Computed values

crystal, space group, case, expt., theory, theoretical smallest direct gap [eV]
rutile-type SiO2, -, "(100) surface, d_slab = 10.6 Å", "bulk SiO2 (P42/mnm): optical gap = 8.75 eV (single crystal, 290 K, optical absorption threshold)", r2SCAN, 5.348
rutile TiO2, P42/mnm, "(100) surface, 6.9 Å film", "bulk TiO2 (rutile, P42/mnm): smallest direct gap = 3.2 eV", r2SCAN, 2.544
wurtzite InP, -, "(10-10) surface, d_slab = 7.2 Å", "InP (P63mc): band gap = 1.42 eV (nanostructure, 300 K, photoluminescence)", HSE06, 1.920
InAl2P3, Imm2, -, -, HSE06@PBE, 2.345
Cd2ZnSeTe2, P3m1, "(11-20) surface, d_slab = 6.6 Å", -, HSE06@PBE, 2.253
YAlN2, R3m, "(11-20) surface, d_slab = 6.8 Å", -, HSE06, 2.356
rock-salt MgS, Fm-3m, "(001) surface, 10.4 Å film", -, LDA, 3.141
Sr2HfZrO6, P21/c, "(001) surface, d_slab = 11.7 Å", -, PBE, 3.666
SnSSe, P2/m, -, -, PBE0, 2.347
anatase HfO2, I41/amd, "(001) surface, 13.1 Å film", "bulk HfO2 (monoclinic, P21/c): smallest direct gap = 5.61 eV (powder, 300 K, diffuse reflectance)", HSE06@PBE, 5.590
SnSiGe2, R3m, "(11-20) surface, H-terminated 8.4 Å slab", -, optB86b-vdW, 1.163
TiSnS4, Imma, "(110) surface, 5.1 Å film", -, PBE, 0.877